{"compound": "Mo3S8Ta", "space_group": "P-6m2", "system": "ε_biax = -1% in the (0001) plane", "method": "r²SCAN+D3(BJ)", "average volume per atom [Å^3/atom]": 18.0}
{"compound": "rock-salt TiN", "space_group": "Fm-3m", "measured": "volume = 9.49 Å³/atom (diffraction)", "method": "revPBE", "average volume per atom [Å^3/atom]": 9.8}
{"compound": "Nb2Ru5Ta2Ti", "space_group": "P4/mmm", "system": "ε_biax = -1.5% in the (001) plane", "method": "PET-MAD-S 1.6 (machine-learned potential)", "average volume per atom [Å^3/atom]": 15.5}
{"compound": "Y2ScInN4", "space_group": "I4/mmm", "method": "PBE", "average volume per atom [Å^3/atom]": 13.6}